| formula | symmetry | measured | method | average volume per atom [A^3/atom] |
|---|---|---|---|---|
| half-Heusler ScAuSn | F-43m | volume = 22.04 Å³/atom (diffraction) | r2SCAN | 23 |